Simulation summary

compound & symmetry & system & method & remark & result & observed \\
\hline
tetragonal KNaMgF$_{4}$ & I4mm, tetragonal & (001)-plane biaxial strain: -2.4% & GGA-PBEsol & - & volume 13.3 Å^3/atom & - \\
orthorhombic ZrMnSi$_{2}$ & Pmn2$_{1}$, orthorhombic & - & GGA-PBEsol & - & volume 14.3 Å^3/atom & ZrMnSi2 (Immm): volume = 14.72 Å³/atom (diffraction) \\
CaCu5-type ThNi$_{5}$ & - & - & PET-OMat-S (machine-learned potential) & - & formation enthalpy -0.41 eV/atom & formation enthalpy = -209 kJ/mol (give or take 0.02, by direct synthesis calorimetry) \\
orthorhombic ordered Mg$_{0.375}$Cd$_{0.25}$Zn$_{0.375}$Te & Cmm2, orthorhombic & - & r²SCAN & - & effective mass of electrons 0.15 m_0 & - \\
trigonal PtHgIn & P3m1, trigonal & (0001)-plane biaxial strain: -2.4% & r²SCAN & doubtful & E$_{strain}$ 9.173 meV per atom & - \\
ScBN2 & R-3m & - & GGA-PBE & doubtful: the cell is unstable against strain in DFT & C$_{11}$ 238.9 GPa; C$_{12}$ 350.6 GPa; C$_{13}$ 110.3 GPa; C$_{33}$ 536.1 GPa; C$_{44}$ -21.35 GPa & - \\
monoclinic ordered W$_{0.5}$Mo$_{0.5}$P$_{1.5}$As$_{0.5}$ & Cm, monoclinic & - & WC & - & density of states within about 0.2 eV of the Fermi energy 0.181 states/eV per atom & - \\
cubic FeCr$_{2}$Se$_{4}$ & Fd$\bar{3}$m, cubic & with the lattice vectors of FeCr$_{2}$S$_{4}$ & HSE & - & net magnetic moment μ 0.30 Bohr magnetons per atom & - \\
CuAu-ordered Al$_{0.5}$Ga$_{0.5}$As & P$\bar{4}$m2, tetragonal & - & GFN1-xTB (tight binding) & - & volume 22.8 Å^3/atom & - \\
trigonal ordered Cd$_{0.25}$Mg$_{0.75}$O & P3m1, trigonal & - & MACE-MPA-0 (machine-learned potential) & - & bulk elastic modulus 101 GPa & - \\
orthorhombic TaWN$_{2}$ & Pmm2, orthorhombic & (100)-plane biaxial strain: +1.5% & DFT-LDA & - & density of states within about 0.2 eV of the Fermi energy 0.412 states/eV per atom; average electron speed at the Fermi level 4.831 10⁵ m/s & - \\
hexagonal BiTeCl & P6$_{3}$mc, hexagonal & (0001)-plane biaxial strain: +2% & PBE+D3(BJ) & - & lowest optical phonon frequency at Γ (imaginary shown as negative) 19.17 1/cm & - \\